We ran LDA on La3Y6In9Bi2Te16 [P1, #1] (distant pair) and found that its computed HOMO-LUMO energy gap ΔEHL is 0.000 eV.
We ran mBEEF on a (001) slab of Mg2Y [I41/amd, #141] (film thickness 13.8 Å) and found that its computed energy gap is 0.0 eV.
We ran HSE06 on a neutral Pb vacancy in PbTi2O5 [Pmmn] (32-atom cell) and found that its computed widest band gap in the vicinity of the Fermi level is 1.968 eV and its computed HOMO-LUMO energy gap ΔEHL is 1.968 eV.
We ran HSE06 on K2NaNbO4 [I-4, #82] and found that its computed energy gap is 5.5 eV.
We ran PBEsol on a film, in (100) orientation, of Pd4Au4Bi (approximately 9 Å thick, indexed in the ordered unit cell, with Li on the outermost Au sites) and found that its mean NN distance is 2.746 angstrom, its thickness between the outermost atoms is 7.082 angstrom and its distance from a substituent to the closest unsubstituted atom of the slab is 2.742 angstrom.
We ran PBEsol on BaCaPb [P4/nmm, #129] and found that its modulus of rigidity (Hill average) is 15.30 GPa, its aggregate Young's modulus Y (VRH) is 38.56 GPa, its elastic stiffness constant C11 is 49.44 GPa, its elastic stiffness constant C12 is 9.13 GPa, its elastic stiffness constant C13 is 19.23 GPa and its elastic stiffness constant C33 is 47.41 GPa.
When Se-site P in Zr5Pb3Se [P63/mcm, #193] (substitution level 1/4) is calculated with HSE06, the substitution energy is -0.4 eV.
When a (100) slab of VPd5Au2 [I4/mmm, #139] (film thickness 7.9 Å) is calculated with r2SCAN, the magnetization M is 0.2 Bohr magnetons per atom.
When Cd2Cu3Si [P63/mmc, #194] is calculated with HSE06, the computed energy gap is 0.0 eV.
We ran MACE-MPA-0 (machine-learned potential) on neutral Cu in an interstitial position in Si4C [Imm2, #44] (carbon-rich, 30 atoms/cell) (remark: doubtful: it relaxed to a cell whose proportions differ from the given one's by over 8%) and found that its E_f is 1.6 eV.
When Rh5SiGe2 [Pmc21] is calculated with MACE-MPA-0 (machine-learned potential), the incompressibility is 198 GPa.
When a neutral O-site vacancy in MoOCl3 [C2, #5] (30-atom host supercell) is calculated with r2SCAN+rVV10, the average nearest-neighbor outward relaxation at the defect site is 0.576 angstrom and the maximum atomic displacement in the host lattice is 0.584 angstrom.
When a (100) slab of PdAu [Pmma, #51] (film thickness 11.7 Å) is calculated with PBEsol, the specific surface energy is 1.3 J m-2.
When a (010) slab of CaYCuTe3 [P21/m, #11] (film thickness 8.4 Å) is calculated with BLYP, the valence band maximum below the vacuum level is 4.5 eV.
When CsAuSe3 [C2/c] is calculated with r2SCAN+rVV10, the average volume per atom is 31 A^3/atom. Measurements on it find a volume of 31.67 Å³/atom (diffraction).
When a neutral Ni-on-Ga antisite (4-fold site) in Y2Ni4Ga3Si [P-4m2, #115] (30-atom supercell, referenced to the pure elements) is calculated with HSE06 (remark: doubtful: it includes the strain energy of another functional's geometry), the E_f is 1.2 eV.
We ran r2SCAN+rVV10 on a (010) slab of FeTa2O6 [C2/m, #12] (film thickness 7.5 Å) and found that its magnetization M is 0.4 Bohr magnetons per atom.
When a neutral native As interstitial in ZrPdAs [P31m, #157] (27-atom supercell, referenced to the pure elements) is calculated with r2SCAN+D3(BJ)-ATM, the E_f is 3.0 eV.
When a neutral Sb-site vacancy (site 5 of 5) in InGa5AsSb5 [P3m1, #156] (36-atom supercell, referenced to the pure elements) is calculated with HSE06 (remark: doubtful: it includes the strain energy of another functional's geometry), the E_f is 1.9 eV.
When a (11-20) slab of Ag5Al3 [R3m, #160] (film thickness 4.4 Å) is calculated with r2SCAN+D3(BJ)-ATM (remark: doubtful: the cells may differ in a second way, such as a distortion that only some of them made, so their differences needn't come from the stated change), the work function Φ is 4.4 eV.
When Sc6ZrS8 [Fm-3m, #225] is calculated with BLYP, the DOS within ~0.4 eV of EF is 0.561 states/eV per atom.
We ran MS-B86bl on a film, in (001) orientation, of HfGe (around 10 angstroms thick, outermost germanium swapped out for lead) and found that its DOS within ~0.2 eV of EF is 0.600 states/eV per atom.
When K2TaNbO6 [Imm2] is calculated with HSE06, the computed energy gap is 3.5 eV. Experiment gives KTa0.5Nb0.5O3 (alloy) a band gap of 3.6 eV.
We ran PBEsol on La5Ag2Sn [I4/mcm, #140] and found that its DOS within ~0.4 eV of EF is 1.335 states/eV per atom.